Simulation summary

## Ge1 Mo1 Si1 (Cmcm, orthorhombic), (001) facet, d<sub>slab</sub> = 9.3 Å
PBE results
calculated E<sub>gap</sub>: 0.0 eV

## Cd1 Hg2 Te3 (P3m1, trigonal), (11-20) facet, d<sub>slab</sub> = 4.6 Å
LDA results
calculated E<sub>gap</sub>: 1.7 eV

## Co4 Ge1 Si3 (Im-3m, cubic)
PBEsol results
calculated E<sub>gap</sub>: 0.0 eV

## Al1 In1 N2 (R-3m, rhombohedral)
HSE06 results
calculated E<sub>gap</sub>: 3.4 eV
measured: Al0.5In0.5N (alloy, wurtzite, P63mc): optical gap 2.56 eV (film, sputtered on sapphire, degenerate n-type 10^20-10^21 cm-3, Burstein-Moss shifted)

## MoSi2-type Ti<sub>2</sub>Zn, (001) facet, d<sub>slab</sub> = 21.4 Å
LDA results
calculated E<sub>gap</sub>: 0.0 eV

## Bi3 Sb1 Se2 Te4 (Cm, monoclinic)
PBEsol results
calculated E<sub>gap</sub>: 0.2 eV

## Ag1 I2 In1 (I4/mcm, tetragonal)
PBEsol results
calculated E<sub>gap</sub>: 0.4 eV

## CuPt-ordered InAlP2 (R3m)
HSE03 results
calculated E<sub>gap</sub>: 1.9 eV
measured: Al0.5In0.5P (alloy, F-43m): smallest direct gap 2.69 eV (film, 5 K)

## rock-salt BaO (Fm-3m)
PBE results
calculated E<sub>gap</sub>: 2.1 eV
measured: band gap 3.98 eV (NaCl structure, 2 K, direct, at X)

## PtS (P42/mmc)
vdW-DF2 results
calculated E<sub>gap</sub>: 0.0 eV
measured: optical gap 0.8 eV (298 K)

## Ge1 Si5 Sn2 (Pm, monoclinic)
LDA results
calculated E<sub>gap</sub>: 0.3 eV

## brookite TiO<sub>2</sub> (Pbca, orthorhombic), (010) facet, d<sub>slab</sub> = 4.6 Å
PBEsol results
calculated E<sub>gap</sub>: 3.4 eV
measured: bulk TiO2 (brookite, Pbca): band gap 3.2 eV (direct)

## O4 W1 Zn1, thin (001)-oriented layer, thickness: approx. 7 Å
HSE06 results
calculated E<sub>gap</sub>: 3.4 eV

## Al2 As1 P1 (P3m1, trigonal), (11-20) facet, d<sub>slab</sub> = 7.9 Å
HSE06@PBE results
calculated E<sub>gap</sub>: 2.5 eV

## wurtzite MgTe (P63mc), (10-10) surface, 15.8 Å film
HSE06@PBE results
calculated E<sub>gap</sub>: 3.3 eV
measured: bulk MgTe (β, wurtzite, P63mc): band gap 3.49 eV (direct)

## Pt4 S1 Te7 (P3m1, trigonal)
rVV10 results
calculated E<sub>gap</sub>: 0.0 eV